Y3RhO6 (R-3) (at 300 K) was studied in r²SCAN, where its lattice thermal conductivity (κ_l) along [100] equals 14 W/(m K), its lattice thermal conductivity along [010] equals 14 W/(m K) and its lattice thermal conductivity along the c axis equals 9.4 W/(m K). CaMg2AsP (#156) (temperature: 600 K) was studied in r²SCAN, where its lattice thermal conductivity κ_L equals 2.8 W/(m K), its κ_L (isotopically pure) equals 2.9 W/(m K), its polycrystalline lattice thermal conductivity (100 nm grain size) equals 2.3 W/(m K), its lattice contribution to the thermal diffusivity equals 1.6 mm²/s, its C_V equals 1.80 MJ/(m³ K) and its heat-capacity-weighted anharmonic phonon linewidth as a percentage of frequency equals 2.6. Ca2LaInTe4 (P2/m) (at 300 K) was studied in r2SCAN+rVV10, where its lattice thermal conductivity (κ_l) along [100] equals 2.7 W/(m K), its lattice thermal conductivity along [010] equals 2.9 W/(m K) and its lattice thermal conductivity along the c axis equals 2.7 W/(m K). MgZn2As2 (#164) (temperature: 300 K) was studied in r²SCAN, where its lattice thermal conductivity (κ_l) along [100] equals 2.7 W/(m K), its lattice thermal conductivity along [010] equals 2.7 W/(m K) and its lattice thermal conductivity along the c axis equals 1.8 W/(m K). Experiment gives SrY2O4 (Pnma) a thermal conductivity of 7.6 W/(m K) (polycrystal, 99% dense, 300 K, laser flash with DSC heat capacity). SrY2O4 (#63) (temperature: 300 K) was studied in r²SCAN, where its lattice thermal conductivity κ_L equals 8.2 W/(m K), its κ_L (isotopically pure) equals 8.2 W/(m K), its polycrystalline lattice thermal conductivity (100 nm grain size) equals 5.8 W/(m K), its lattice contribution to the thermal diffusivity equals 3.5 mm²/s, its C_V equals 2.34 MJ/(m³ K) and its heat-capacity-weighted anharmonic phonon linewidth as a percentage of frequency equals 1.8. PrB2O4Cl (#2) (temperature: 600 K) was studied in r²SCAN, where its lattice thermal conductivity κ_L equals 2.6 W/(m K), its κ_L (isotopically pure) equals 2.6 W/(m K), its polycrystalline lattice thermal conductivity (100 nm grain size) equals 2.4 W/(m K), its lattice contribution to the thermal diffusivity equals 0.98 mm²/s, its C_V equals 2.61 MJ/(m³ K) and its heat-capacity-weighted anharmonic phonon linewidth as a percentage of frequency equals 5.2. Within r²SCAN, YScS3 (#62) (temperature: 600 K) is found to have a lattice thermal conductivity (κ_l) along [100] of 0.82 W/(m K), a lattice thermal conductivity along [010] of 2.1 W/(m K) and a lattice thermal conductivity along the c axis of 1.1 W/(m K). SbO(AsO4) (#19) (temperature: 600 K) was studied in r²SCAN, where its lattice thermal conductivity (κ_l) along [100] equals 4.3 W/(m K), its lattice thermal conductivity along [010] equals 1.9 W/(m K) and its lattice thermal conductivity along the c axis equals 2.4 W/(m K). Within r2SCAN+U, tapiolite-(Mn) (MnTa2O6) (temperature: 600 K) is found to have a lattice thermal conductivity κ_L of 3.3 W/(m K), a κ_L (isotopically pure) of 3.3 W/(m K), a polycrystalline lattice thermal conductivity (100 nm grain size) of 2.8 W/(m K), a lattice contribution to the thermal diffusivity of 1.0 mm²/s, a C_V of 3.24 MJ/(m³ K) and a heat-capacity-weighted anharmonic phonon linewidth as a percentage of frequency of 7.2. Zn2GaV3O8 (#148) (temperature: 300 K) was studied in r2SCAN+U, where its lattice thermal conductivity (κ_l) along [100] equals 23 W/(m K), its lattice thermal conductivity along [010] equals 23 W/(m K) and its lattice thermal conductivity along the c axis equals 24 W/(m K). Within r2SCAN+U, Mg7FeSi4O16 (#2) (temperature: 300 K) is found to have a lattice thermal conductivity κ_L of 8.1 W/(m K), a κ_L (isotopically pure) of 8.2 W/(m K), a polycrystalline lattice thermal conductivity (100 nm grain size) of 5.7 W/(m K), a lattice contribution to the thermal diffusivity of 3.0 mm²/s, a C_V of 2.70 MJ/(m³ K) and a heat-capacity-weighted anharmonic phonon linewidth as a percentage of frequency of 1.4. Within r²SCAN, Sc2Se3 (#12) (temperature: 600 K) is found to have a lattice thermal conductivity κ_L of 2.2 W/(m K), a κ_L (isotopically pure) of 2.2 W/(m K), a polycrystalline lattice thermal conductivity (100 nm grain size) of 1.7 W/(m K), a lattice contribution to the thermal diffusivity of 1.3 mm²/s, a C_V of 1.69 MJ/(m³ K) and a heat-capacity-weighted anharmonic phonon linewidth as a percentage of frequency of 3.4. Within r²SCAN, Hg2CdZnS4 (#121) (temperature: 300 K) is found to have a lattice thermal conductivity κ_L of 1.2 W/(m K), a κ_L (isotopically pure) of 1.2 W/(m K), a polycrystalline lattice thermal conductivity (100 nm grain size) of 0.98 W/(m K), a lattice contribution to the thermal diffusivity of 0.75 mm²/s, a C_V of 1.60 MJ/(m³ K) and a heat-capacity-weighted anharmonic phonon linewidth as a percentage of frequency of 3.8. KZn4Sb3O12 (#146) (temperature: 600 K) was studied in r²SCAN, where its lattice thermal conductivity (κ_l) along [100] equals 2.6 W/(m K), its lattice thermal conductivity along [010] equals 2.6 W/(m K) and its lattice thermal conductivity along the c axis equals 2.9 W/(m K). Na2GeTeO6 (P-31c) (at 600 K) was studied in r²SCAN, where its lattice thermal conductivity (κ_l) along [100] equals 5.0 W/(m K), its lattice thermal conductivity along [010] equals 5.0 W/(m K) and its lattice thermal conductivity along the c axis equals 1.7 W/(m K). Within r²SCAN, YSc2N3 (#164) (temperature: 300 K) is found to have a lattice thermal conductivity (κ_l) along [100] of 16 W/(m K), a lattice thermal conductivity along [010] of 16 W/(m K) and a lattice thermal conductivity along the c axis of 15 W/(m K). CdSbS2Cl (#62) (temperature: 300 K) was studied in r²SCAN, where its lattice thermal conductivity (κ_l) along [100] equals 0.64 W/(m K), its lattice thermal conductivity along [010] equals 1.4 W/(m K) and its lattice thermal conductivity along the c axis equals 0.68 W/(m K). CaPtO3 (#63) (temperature: 600 K) was studied in r²SCAN, where its lattice thermal conductivity κ_L equals 12 W/(m K), its κ_L (isotopically pure) equals 12 W/(m K), its polycrystalline lattice thermal conductivity (100 nm grain size) equals 9.2 W/(m K), its lattice contribution to the thermal diffusivity equals 3.7 mm²/s, its C_V equals 3.36 MJ/(m³ K) and its heat-capacity-weighted anharmonic phonon linewidth as a percentage of frequency equals 1.6. Experiment gives AgIn5S8 (alloy, Fd-3m) a thermal conductivity of 2.6 W/(m K) (300 K, absolute steady-state method). AgIn5S8 (F-43m) (at 300 K) was studied in r²SCAN, where its lattice thermal conductivity κ_L equals 2.3 W/(m K), its κ_L (isotopically pure) equals 2.3 W/(m K), its polycrystalline lattice thermal conductivity (100 nm grain size) equals 1.3 W/(m K), its lattice contribution to the thermal diffusivity equals 1.4 mm²/s, its C_V equals 1.66 MJ/(m³ K) and its heat-capacity-weighted anharmonic phonon linewidth as a percentage of frequency equals 3.1. Within r²SCAN, Sr4HfZr3O12 (#2) (temperature: 600 K) is found to have a lattice thermal conductivity (κ_l) along [100] of 2.2 W/(m K), a lattice thermal conductivity along [010] of 2.1 W/(m K) and a lattice thermal conductivity along the c axis of 2.2 W/(m K). Within r2SCAN+rVV10, CsYSe4 (#125) (temperature: 300 K) is found to have a lattice thermal conductivity (κ_l) along [100] of 2.0 W/(m K), a lattice thermal conductivity along [010] of 2.0 W/(m K) and a lattice thermal conductivity along the c axis of 0.97 W/(m K). Within r²SCAN, YRhO3 (#62) (temperature: 600 K) is found to have a lattice thermal conductivity κ_L of 2.6 W/(m K), a κ_L (isotopically pure) of 2.6 W/(m K), a polycrystalline lattice thermal conductivity (100 nm grain size) of 2.3 W/(m K), a lattice contribution to the thermal diffusivity of 0.78 mm²/s, a C_V of 3.38 MJ/(m³ K) and a heat-capacity-weighted anharmonic phonon linewidth as a percentage of frequency of 5.5. AgSnF6 (P-1) (at 300 K) was studied in r²SCAN, where its lattice thermal conductivity (κ_l) along [100] equals 2.9 W/(m K), its lattice thermal conductivity along [010] equals 2.1 W/(m K) and its lattice thermal conductivity along the c axis equals 3.4 W/(m K). Within r2SCAN+U, NiSiO3 (#15) (temperature: 600 K) is found to have a lattice thermal conductivity (κ_l) along [100] of 2.6 W/(m K), a lattice thermal conductivity along [010] of 2.0 W/(m K) and a lattice thermal conductivity along the c axis of 4.6 W/(m K). baddeleyite (ZrO2) (temperature: 600 K) was studied in r²SCAN, where its lattice thermal conductivity κ_L equals 5.2 W/(m K), its κ_L (isotopically pure) equals 5.2 W/(m K), its polycrystalline lattice thermal conductivity (100 nm grain size) equals 4.5 W/(m K), its lattice contribution to the thermal diffusivity equals 1.6 mm²/s, its C_V equals 3.24 MJ/(m³ K) and its heat-capacity-weighted anharmonic phonon linewidth as a percentage of frequency equals 3.6. YSi3N5 (P212121) (at 600 K) was studied in r²SCAN, where its lattice thermal conductivity κ_L equals 2.8 W/(m K), its κ_L (isotopically pure) equals 2.8 W/(m K), its polycrystalline lattice thermal conductivity (100 nm grain size) equals 2.4 W/(m K), its lattice contribution to the thermal diffusivity equals 0.89 mm²/s, its C_V equals 3.09 MJ/(m³ K) and its heat-capacity-weighted anharmonic phonon linewidth as a percentage of frequency equals 2.5. Within r2SCAN+U, MnVSbO6 (#60) (temperature: 600 K) is found to have a lattice thermal conductivity (κ_l) along [100] of 3.9 W/(m K), a lattice thermal conductivity along [010] of 2.3 W/(m K) and a lattice thermal conductivity along the c axis of 5.6 W/(m K). Within r2SCAN+rVV10, AgCuZnSiTe4 (I-4) (at 300 K) is found to have a lattice thermal conductivity κ_L of 2.8 W/(m K), a κ_L (isotopically pure) of 2.8 W/(m K), a polycrystalline lattice thermal conductivity (100 nm grain size) of 1.6 W/(m K), a lattice contribution to the thermal diffusivity of 2.0 mm²/s, a C_V of 1.42 MJ/(m³ K) and a heat-capacity-weighted anharmonic phonon linewidth as a percentage of frequency of 2.0. YAgSeS (P21) (at 300 K) was studied in r²SCAN, where its lattice thermal conductivity (κ_l) along [100] equals 1.4 W/(m K), its lattice thermal conductivity along [010] equals 1.5 W/(m K) and its lattice thermal conductivity along the c axis equals 1.4 W/(m K). Er3Au3Sb4 (#220) (temperature: 300 K) was studied in r²SCAN, where its lattice thermal conductivity κ_L equals 1.2 W/(m K), its κ_L (isotopically pure) equals 1.2 W/(m K), its polycrystalline lattice thermal conductivity (100 nm grain size) equals 0.79 W/(m K), its lattice contribution to the thermal diffusivity equals 0.69 mm²/s, its C_V equals 1.70 MJ/(m³ K) and its heat-capacity-weighted anharmonic phonon linewidth as a percentage of frequency equals 1.7. Within r2SCAN+rVV10, Cs2HgO2 (#139) (temperature: 300 K) is found to have a lattice thermal conductivity (κ_l) along [100] of 1.3 W/(m K), a lattice thermal conductivity along [010] of 1.3 W/(m K) and a lattice thermal conductivity along the c axis of 2.3 W/(m K). ErS2 (#14) (temperature: 600 K) was studied in r²SCAN, where its lattice thermal conductivity (κ_l) along [100] equals 1.3 W/(m K), its lattice thermal conductivity along [010] equals 1.4 W/(m K) and its lattice thermal conductivity along the c axis equals 1.4 W/(m K).